GGA-PBEsol run on IrInSn (P4/nmm) finished: average volume per atom = 21.1 Å³ per atom
r2SCAN+rVV10 run on Cs3ScAs2 (No. 72) finished: average volume per atom = 39.6 Å³ per atom
r2SCAN+rVV10 run on CsCuO (No. 63) finished: average volume per atom = 25.2 Å³ per atom [experimental value: volume 25.60 Å³/atom (diffraction)]
r2SCAN+rVV10 run on TlYS2 (R-3m) finished: average volume per atom = 25.8 Å³ per atom
r²SCAN run on NdMg2Ni (No. 63) finished: average volume per atom = 21.5 Å³ per atom
r²SCAN run on trinickel silicide (No. 139) finished: average volume per atom = 10.4 Å³ per atom
r²SCAN run on Fe2TaSi (No. 225) finished: average volume per atom = 12.4 Å³ per atom
r²SCAN run on strontium hexafluorogermanate (No. 166) finished: average volume per atom = 12.4 Å³ per atom
GGA-PBE run on LiMgHf2Si2 (P-4m2) finished: average volume per atom = 17.3 Å³ per atom
r²SCAN run on CaCuAl2 (R-3m) finished: average volume per atom = 18.5 Å³ per atom
r2SCAN+rVV10 run on NbReO6 (No. 4) finished: average volume per atom = 12.9 Å³ per atom
r2SCAN+rVV10 run on Ca2ZnSi2O7 (No. 113) finished: average volume per atom = 12.5 Å³ per atom [experimental value: volume 12.80 Å³/atom (diffraction)]
r²SCAN run on cobalt monoboride (No. 63) finished: average volume per atom = 7.6 Å³ per atom [experimental value: CoB (Pnma): volume 7.86 Å³/atom (diffraction)]
r²SCAN run on GdCo4P4 (P4/mmm) finished: average volume per atom = 14.8 Å³ per atom
r²SCAN run on ZnGe3AsF (Imma) finished: average volume per atom = 20.5 Å³ per atom
r²SCAN run on LiNdO2 (No. 62) finished: average volume per atom = 13.9 Å³ per atom
r2SCAN+rVV10 run on BeGaPTe (No. 156) finished: average volume per atom = 21.2 Å³ per atom
r²SCAN run on Gd2Ni2Al (No. 71) finished: average volume per atom = 19.0 Å³ per atom
r2SCAN+rVV10 run on CaC6 (No. 166) finished: average volume per atom = 10.3 Å³ per atom
r²SCAN run on Ag5Au3Sn4O12 (No. 189) finished: average volume per atom = 14.6 Å³ per atom
r2SCAN+rVV10 run on NaTl2CoCl6 (No. 225) finished: average volume per atom = 23.6 Å³ per atom
r²SCAN run on TlCu3Se2 (No. 160) finished: average volume per atom = 20.5 Å³ per atom
r2SCAN+rVV10 run on LaPdSb (No. 186) finished: average volume per atom = 25.1 Å³ per atom
r2SCAN+rVV10 run on cadmium silicon diphosphide chalcopyrite finished: average volume per atom = 21.1 Å³ per atom